DFT results

Task: estimate the DFT (PBEsol) result for InAlPAs in Pmm2 (-4.5% biaxial strain in the (001) plane) (remark: doubtful).
Answer: static k value 13.1

Q: What does DFT (PBE) give for Sc2GaN3 in P-3m1?
A: The static k value is 51.6.

Task: estimate the DFT (PBE) result for quartz (SiO2) in P3_221 ((0001) in-plane biaxial strain of +1%).
Answer: static k value 4.6
In experiments on unstrained SiO2 (quartz, P3121), the static permittivity is 4.5 (at 1.8 GHz).

Q: What does DFT (PBEsol) give for HfSiO4 in P-6m2?
A: The static k value is 3.9.
In the lab, HfSiO4 (amorphous) shows a static permittivity of 15.

Q: What does DFT (PBE) give for cubic AlP?
A: The static k value is 10.4.
In the lab, AlP (F-43m) shows a static permittivity of 9.8 (zincblende).

Task: estimate the DFT (PBEsol) result for ordered Ge0.5Si0.5C in P-4m2.
Answer: static k value 10.8

Task: estimate the PBE+D3(BJ) result for hawleyite (CdS) (under uniaxial strain of +2% in the [001] direction) (remark: doubtful).
Answer: static k value 9.8
Experimentally, unstrained CdS (P63mc) has a static permittivity of 9.5 (298 K).

Q: What does DFT (PBE) give for tetragonal Sr2MgWO6 (at 10 GPa)?
A: The static k value is 17.8.

Task: estimate the DFT-LDA result for PbIBr in P4/nmm.
Answer: static k value 31.9

Task: estimate the DFT (PBEsol) result for MgZn2O3 in I-4m2 ((100) in-plane biaxial strain of -0.5%).
Answer: static k value 8.2

Task: estimate the DFT (PBEsol) result for YAlO3 in I4/mcm.
Answer: static k value 29.0
Measurements on YAlO3 (Pnma) find a static permittivity of 15.7 (at microwave frequency).

Q: What does DFT (PBEsol) give for Mg2ZnO3 in P-3m1 (+3% biaxial strain in the (0001) plane, other dimensions held)?
A: The static k value is 18.8.

Q: What does DFT (PBE) give for GaInO3 in P6_3/mmc?
A: The static k value is 13.3.

Task: estimate the DFT (PBE) result for ordered Mg0.875Zn0.125O in P2/m.
Answer: static k value 12.2

Q: What does DFT (PBEsol) give for ferroelectric LiNbO3 in R3c?
A: The static k value is 38.6.
Experimentally, it has a static permittivity of 28 (single crystal, 298 K, component along modulating field).

Task: estimate the DFT (PBEsol) result for ordered Ga0.25Al0.75As in Amm2 (under uniaxial strain of -3% in the [100] direction) (remark: doubtful: the k-mesh, or the interpolation on it, may be too coarse).
Answer: static k value 12.4

Task: estimate the DFT (PBE) result for ordered Sn0.5Si0.5O2 in Cmmm ((001) in-plane biaxial strain of +1.5%).
Answer: static k value 14.4

Task: estimate the DFT (PBE) result for LiI in P6_3mc (under biaxial strain of +2.4% in the (0001) plane, other dimensions fixed).
Answer: static k value 5.5
When unstrained LiI (Fm-3m) is measured, the static permittivity is 16.85.

Task: estimate the DFT (PBE) result for Zn3SSe2 in Imm2.
Answer: static k value 10.3

Q: What does DFT (PBE) give for gamma-KNO3 (under uniaxial strain of +3% in the [1-100] direction)?
A: The static k value is 5.2.
In experiments on unstrained KNO3 (Pnma), the static permittivity is 5 (298 K, at 60 MHz).

Q: What does DFT (PBE) give for MgS2 in R-3m (C2/m before relaxation) (remark: doubtful)?
A: The static k value is 9.3.

Q: What does DFT-LDA give for cubic SrTiO3?
A: The static k value is 869.9.
As measured, it has a static permittivity of 300 (perovskite, 298 K).

Q: What does DFT (PBEsol) give for alpha-quartz GeO2 in P3221?
A: The static k value is 6.4.
Experiment gives GeO2 (P42/mnm) a static permittivity of 14.5 (single crystal, in the basal plane, infrared reflectance).

Q: What does PBE+D3(BJ) give for HfPtS2Se2 in Pm (remark: doubtful)?
A: The static k value is 21.8.